[r2SCAN meta-GGA] Ca4Cd3Ag intermetallic in Im-3m: average volume per atom = 27 Å3/atom
[PET-OMat-S (machine-learned potential)] MoPt2Cu intermetallic in P4/mmm: average volume per atom = 15 Å3/atom
[GFN1-xTB (tight binding)] BP in P6_3/mmc: average volume per atom = 17 Å3/atom [experimental value: BP (F-43m): volume 11.68 Å³/atom (diffraction)]
[HSE06 hybrid DFT] Ga4Al2PSb2As3 in P1: average volume per atom = 24 Å3/atom